DFT results

At the r2SCAN level, Ge1 In1 Pt2 Sr1 (111) (P4/nmm) shows a workfunction of 3.6 eV.
According to r2SCAN, the (010) surface of Cu8Sn3AsS12 (P1) has a surface energy of 0.3 J/m^2.
At the r2SCAN, against HSE06's band edges level, In on Si's site in 3C-SiC (F-43m) shows an acceptor level above the VBM of 0.59 eV and a depth ΔE of the deepest defect level from the closer of E$_{c}$ and E$_{v}$ of 0.59 eV.
As measured, V2 Zr1 (Fd-3m) has a volume of 17.09 Å³/atom (diffraction). At the r2SCAN level, V2 Zr1 (P6$_{3}$/mmc) shows a volume per atom of 17 A^3/atom.
At the band alignment (HSE06, as a correction to r2SCAN) level, Ruddlesden-Popper SrNdCoO$_{4}$ (110) (I4mm) shows a HSE06 limiting barrier height from InP at the most stable surface of 0.48 eV.
At the r2SCAN level, a neutral O vacancy (VO) in Cu1 Nb3 O8 (P2$_{1}$/c) (at the O-rich extreme) shows an energy of formation of 4.8 eV.
According to HSE06+D3, a neutral S vacancy (VS) in tetragonal silver indium sulfide has a change in net magnetic moment per vacancy of 0.00 μB.
According to r2SCAN, Mg1 Pd2 Tb2 (P4/mbm) has a shear modulus of elasticity of 27 GPa and an elastic modulus (E) of 74 GPa.
At the r2SCAN+rVV10 level, Bi2O2(TeO3) (Aem2) shows a depth of the electron polaron state below the conduction band minimum of 0.76 eV, a self-trapping energy of the electron polaron of 0.02 eV and an E$_{ST}$ (electron localised on a metal or metalloid) of 0.02 eV.
According to r2SCAN+rVV10, the (01-18) surface of Zr4CN3 (R-3m) has a surface energy of 1.9 J/m^2.
At the r2SCAN, against HSE06's band edges level, a Ge atom occupying a S lattice site (GeS) in B1 magnesium sulfide shows a photon energy ħω_max at the maximum of the defect emission band of 1.24 eV and a classical capture barrier of 0.57 eV.
At the r2SCAN+rVV10 level, As2 Hg1 Sn1 (I-42d) (face: (1 0 2)) shows a mean surface energy of the equilibrium morphology of 0.57 J/m^2, a largest {hkl} Wulff area fraction of 42 %, an equilibrium morphology flatness of 1, an elongation of the equilibrium morphology of 1.03, a sphericity Ψ of the equilibrium particle shape of 0.96 and a formation energy E$_{f}$ of 5 nm NPs of 0.091 eV atom⁻¹.